In experiments on Bi (R-3m), the volume is 35.38 Å³/atom (diffraction). hexagonal bismuth (space group P6/mmm, No. 191) was studied in r²SCAN+rVV10, where its atomic volume equals 32.5 Å³ per atom.